Calculated properties

At the MEAM (force field) level, Ni12Fe3Mn [P4/mmm] (biaxially strained by +0.8% in the (001) plane) shows a mean atomic volume of 11.3 Å³/atom.

According to DFT (PBEsol), wurtzite zinc telluride has a mean atomic volume of 27.8 Å³/atom. When it is measured, the volume is 27.59 Å³/atom (diffraction).